First-principles data

Q: What does SCAN give for Al3 Rh1 in Pm-3m, cubic?
A: The calculated band gap is 0.00 eV.

Task: estimate the GLLB-SC result for Ge1 O8 Si3 in C2/m, monoclinic.
Answer: calculated smallest direct gap 6.553 eV

Task: estimate the SCAN result for Ge4 Ni1 Pd2 Pt1 in Pm, monoclinic.
Answer: density of states within about 0.2 eV of the Fermi level 0.298 states/eV per atom

Task: estimate the DFT-PBEsol result for Al1 Co1 Ni1 Pt1 in Pmmm, orthorhombic (+2% uniaxial strain along [001], other dimensions held).
Answer: net moment 0.45 μB/atom

Q: What does PET-OMat-S+D3(BJ) (machine-learned potential) give for Mo1 Se4 W1 in P-6m2, hexagonal (+1.5% biaxial strain in the (0001) plane) (remark: without LO-TO splitting)?
A: The top optical phonon is 342 cm-1.

Q: What does DFT-PBE give for B4 Fe7 Ni1 in Amm2, orthorhombic (at 2.5 GPa)?
A: The calculated band gap is 0.00 eV.

Q: What does DFT-PBEsol give for Ge2 Si3 Sn1 in Imm2, orthorhombic (-1.6% uniaxial strain along [100])?
A: The longest distance from Si to its first shell of neighbours is 2.551 Å and the mean transverse strain is 0.343 %.

Task: estimate the DFT-PBEsol result for Ag2 Co1 Sn1 in Pm, monoclinic (spins alternating (010) planes).
Answer: net moment 0.00 μB/atom

Task: estimate the PET-OMAD-S+D3(BJ) (machine-learned potential) result for Mg1 S1 in P6_3mc, hexagonal (+2.4% biaxial strain in the (0001) plane).
Answer: energy relative to the unstrained cell 6.743 meV/atom and mean in-plane stress, positive in tension 2.032 GPa

Q: What does DFT-PBE give for Na2FeCdAs2 in P-4m2 (spins alternating (100) planes) (remark: doubtful)?
A: The density of states within about 0.4 eV of the Fermi level is 0.628 states/eV per atom.

Task: estimate the DFT (LDA) result for Ga6 La1 in Pm-3m, cubic (remark: without LO-TO splitting).
Answer: top optical phonon 413 cm-1

Q: What does PET-OMat-S (machine-learned potential) give for N8 Si3 Zr3 in R3, rhombohedral (-2.4% biaxial strain in the (0001) plane)?
A: The volume is 11.6 Å³/atom.

Measurements on LuPO4 (I41/amd) find an optical gap of 8.6 eV (host exciton creation energy).
Q: What does PBE0@PBE give for xenotime-type LuPO4?
A: The calculated band gap is 8.79 eV.

Task: estimate the DFT-r2SCAN result for Al3 C5 Hf3 in P6_3/mmc, hexagonal (+1% biaxial strain in the (0001) plane, other dimensions held).
Answer: density of states within about 0.4 eV of the Fermi level 0.077 states/eV per atom

Q: What does DFT-PBEsol give for Pt1 Si4 Ta3 in Pm, monoclinic (-1% biaxial strain in the (001) plane)?
A: The density of states within about 0.2 eV of the Fermi level is 0.494 states/eV per atom, the energy relative to the unstrained cell is 1.411 meV/atom and the mean in-plane stress, positive in tension is -1.495 GPa.

Q: What does PBE+D3(BJ) give for Cu1 Se3 in P4/mmm, tetragonal?
A: The volume is 20.9 Å³/atom.

Task: estimate the DFT-PBEsol result for Ca4P2O in I4/mmm (+2.25% shear strain between [001] and [110]).
Answer: calculated band gap 1.12 eV

Q: What does PBE+U give for Co1 Mn1 O7 P2 in C2, monoclinic?
A: The volume is 11.5 Å³/atom.

Q: What does MACE-MPA-0 (machine-learned potential) give for Mg1 S2 Sr1 in R-3m, rhombohedral?
A: The shear modulus (Hill average) is 32.70 GPa, the Young's modulus (Hill average) is 82.46 GPa, the elastic constant C11 is 96.89 GPa, the elastic constant C12 is 41.06 GPa, the elastic constant C13 is 33.11 GPa and the elastic constant C33 is 109.0 GPa.

Q: What does GFN1-xTB (tight binding) give for As2 In3 P1 in I-4m2, tetragonal?
A: The elastic constant C44 is 21.47 GPa, the Poisson's ratio (Hill average) is 0.366, the Vickers hardness (empirical estimate) is 2.548 GPa, the longitudinal speed of sound in a polycrystal is 3.887 km/s, the transverse speed of sound in a polycrystal is 1.788 km/s and the elastic Debye temperature is 198.6 K.

Q: What does DFT-PBEsol give for AuCu3-type ScIn3 (-1% biaxial strain in the (001) plane)?
A: The density is 7.428 g/cm³, the mean distance to the nearest neighbour is 3.115 Å, the shortest distance from In to its first shell of neighbours is 3.115 Å, the longest distance from In to its first shell of neighbours is 3.143 Å and the strain normal to the (001) plane is 0.771 %.

Task: estimate the DFT (LDA) result for O3-NaCoO2 in R-3m (-3% uniaxial strain along [0001]).
Answer: volume 8.8 Å³/atom

Task: estimate the DFT-PBEsol result for C3 Li2 Sn2 in R3m, rhombohedral (at 4 GPa).
Answer: calculated band gap 0.00 eV

Task: estimate the DFT (LDA) result for Cd6S2SeTe3 in Cm (-2% biaxial strain in the (001) plane).
Answer: lattice constant a 15.76 Å, lattice constant b 4.255 Å, lattice constant c 10.53 Å, density 5.853 g/cm³, mean distance to the nearest neighbour 2.580 Å and shortest distance from S to its first shell of neighbours 2.491 Å

Q: What does DFT-PBEsol give for rock-salt SrTe in Fm-3m?
A: The volume is 35.9 Å³/atom.

Q: What does DFT-PBE give for Sc2GaAlO6 in R3 (on the lattice of Sc2InAlO6)?
A: The calculated band gap is 3.64 eV.

Task: estimate the DFT-PBE result for a sheet of Al1 In1 Se1 Te2 (on the lattice of SbInSeTe2) (remark: doubtful).
Answer: density of states within about 0.2 eV of the Fermi level 0.253 states/eV per atom

Task: estimate the SCAN result for Mg1 Pb2 S1 Se2 in Immm, orthorhombic.
Answer: calculated smallest direct gap 1.365 eV

In the lab, C (Fd-3m) shows a band gap of 5.5 eV (diamond).
Q: What does GW (G0W0@PBE) give for diamond (C)?
A: The calculated band gap is 5.49 eV.

Task: estimate the DFT-PBEsol result for N3 Nb2 Ta1 in P-6m2, hexagonal (-1.5% biaxial strain in the (0001) plane).
Answer: calculated band gap 0.00 eV

Q: What does PBE+D3(BJ) give for Ga4 Se3 Te1 in P3m1, trigonal (+2.25% shear strain between [1-100] and [0001])?
A: The calculated band gap is 0.44 eV.

Task: estimate the HSEsol result for Ge2 Se3 Sn1 in Cm, monoclinic.
Answer: calculated band gap 0.41 eV